- post-perovskite GeMgO3 [Cmcm]: GW (G0W0 from r²SCAN) calculated widest gap near the Fermi level 5.412 eV, calculated gap between filled and empty levels 5.412 eV; vs experiment: GeMgO3 (Pbca): optical gap = 5.68 eV (polycrystal, 295 K, diffuse reflectance)
- Cd5S2Se3 [C2], neutral sulfur-on-selenium antisite defect (site 2 of 2), supercell size: 40 atoms: HSE06 calculated widest gap near the Fermi level 1.696 eV, calculated gap between filled and empty levels 1.696 eV
- Cd5S7TeZn3 [Cm], neutral sulfur vacancy defect (site 5 of 5), supercell size: 32 atoms: SOGGA11-X calculated widest gap near the Fermi level 3.289 eV, calculated gap between filled and empty levels 3.289 eV
- Al2Ga5InN8 [C222], neutral nitrogen-on-gallium antisite defect (site 2 of 3), supercell size: 32 atoms: HSE06 calculated widest gap near the Fermi level 1.435 eV, calculated gap between filled and empty levels 1.435 eV
- ilmenite-type GeO3Zn [R-3]: PBEsol calculated widest gap near the Fermi level 2.368 eV, calculated gap between filled and empty levels 2.368 eV
- BiIO2Ra [C2/c], fluorine substitutional on oxygen, on 1 of 12 sublattice sites: HSE06 calculated widest gap near the Fermi level 2.240 eV, calculated gap between filled and empty levels 1.482 eV, net spin moment of the cell 1 μB, largest spin moment on one atom 0.138 μB
- O2Si [P2_12_12_1]: HSE06 calculated widest gap near the Fermi level 7.401 eV, calculated gap between filled and empty levels 7.401 eV; vs experiment: O2Si (amorphous, fused silica): band gap = 9.0 eV (298 K)
- SiTe2, Al substituting for Si in a sheet, 1 in 8: HSE06 calculated widest gap near the Fermi level 1.890 eV, calculated gap between filled and empty levels 0.000 eV
- CdS7Zn6 [R3m], boron substitutional on zinc (site 2 of 6), on 1 of 18 sublattice sites: r2SCAN calculated widest gap near the Fermi level 1.689 eV, calculated gap between filled and empty levels 0.000 eV
- O8Si3Zn2 [C2/m], nitrogen substitutional on oxygen (site 1 of 4), on 1 of 24 sublattice sites: vdW-DF-cx calculated widest gap near the Fermi level 2.457 eV, calculated gap between filled and empty levels 0.762 eV
- AsGa2P [Pmc2_1]: r2SCAN calculated widest gap near the Fermi level 1.504 eV, calculated gap between filled and empty levels 1.504 eV; vs experiment: AsGa2P (alloy, F-43m): band gap = 2.0 eV (300 K)
- Ge6SSeTe4 [P1]: HSE06 calculated widest gap near the Fermi level 0.654 eV, calculated gap between filled and empty levels 0.654 eV